BaCu2SiS4 (I-42m, tetragonal) / r²SCAN / calculated smallest direct gap 1.643 eV
Hg2Zn2SSe3 (R3m, rhombohedral) / HISS+SOC / calculated smallest direct gap 0.854 eV / hole effective mass (harmonic mean over directions) 0.209 m0
Pb6S5Se (C2/m, monoclinic) / r²SCAN-L / calculated smallest direct gap 0.567 eV
Ga2AlNAs2 (I-4m2, tetragonal), under an applied pressure of 5 GPa / HSE12s / calculated smallest direct gap 0.867 eV
NiAs-type BaO (P63/mmc), -2.4% uniaxial strain along [1-100] / B3LYP / calculated smallest direct gap 4.259 eV / strain-induced change in total energy 2.987 meV/atom / σ_uniaxial (tensile > 0) -1.850 GPa [lab value: unstrained BaO (NaCl type, Fm-3m): smallest direct gap = 3.98 eV (single crystal, 2 K, direct gap at X point)]
AsTaO4 (Cm, monoclinic) / vdW-DF-cx / calculated smallest direct gap 2.856 eV
InAl4P4As (R3m, rhombohedral) / vdW-DF-C09 / calculated smallest direct gap 2.037 eV
Ba3In4O9 (R-3) / DD-r²SCANH / calculated smallest direct gap 4.053 eV
CdBr2 (Fm-3m) / M06-SX / calculated smallest direct gap 2.598 eV [lab value: CdBr2 (R-3m): optical gap = 4.96 eV (lowest exciton absorption band)]
KGaO2 (P63/mmc, hexagonal) / HISS / calculated smallest direct gap 6.258 eV
Cs2H6GeO6 (R-3, rhombohedral) / HSE / calculated smallest direct gap 5.956 eV
CsSnTeS2 (P1) / ωB97X / calculated smallest direct gap 6.420 eV
Rb2LiAsF6 (Fm-3m, cubic) / WC / calculated smallest direct gap 4.879 eV
Cs2K2ZnP2 (R-3m, rhombohedral), (11-20) plane strained biaxially by -0.75% / HSEsol / calculated smallest direct gap 1.835 eV
Rb2La2SSe3 (P3m1), on the lattice of Cs2La2SSe3 / GW (G₀W₀@r²SCAN) / calculated smallest direct gap 4.015 eV
Ca4SnN4 (P-1, triclinic) / r²SCAN50 / calculated smallest direct gap 4.708 eV
CdLuAsS (R3m), on the lattice of CdInAsS / r²SCAN-L / calculated smallest direct gap 1.633 eV
LaHfNbO6 (P-31c, trigonal) / DD-RSH-CAM / calculated smallest direct gap 6.747 eV
Lu2YAlO6 (R-3, rhombohedral), using the La2YAlO6 cell parameters / LC-ωPBE / calculated smallest direct gap 10.71 eV
CsBeBrCl2 (Cc), +2.4% uniaxial strain along [100] / MVS / calculated smallest direct gap 6.544 eV
SnPb4Se2Te3 (R3m, rhombohedral) / HISS / calculated smallest direct gap 0.770 eV
Rb2ZnO2 (Ibam) / r²SCAN / calculated smallest direct gap 2.617 eV
Hg6ZnS2Se5 (R3m, rhombohedral), using the Cd6ZnS2Se5 cell parameters / PBE0 / calculated smallest direct gap 0.677 eV
NaO (P-62m, hexagonal) / LDA / calculated smallest direct gap 2.199 eV
LN-type ZnTiO3, -1.5% [0001] uniaxial strain / TPSSh / calculated smallest direct gap 4.005 eV [lab value: unstrained ZnTiO3 (R-3): band gap = 3.06 eV]
Ba2InPO6 (Fm-3m, cubic) / HSE / calculated smallest direct gap 2.304 eV
ordered Cs1.5Rb0.5Se (P-4m2, tetragonal) / HSE / calculated smallest direct gap 2.629 eV
Pb2Cd2S3Se (R-3m) / HSE / calculated smallest direct gap 1.417 eV
Be4Se3O (P-43m), -2% uniaxial strain along [110] / LDA / calculated smallest direct gap 1.429 eV
BaGeF6 (Fm-3m) / AM05 / calculated smallest direct gap 6.560 eV
ordered ZnS0.75Se0.25 (P-4m2, tetragonal), under an applied pressure of 4 GPa / GGA-PBEsol / calculated smallest direct gap 1.972 eV
MgHfO3 (R3c, rhombohedral) / SOGGA11-X / calculated smallest direct gap 9.212 eV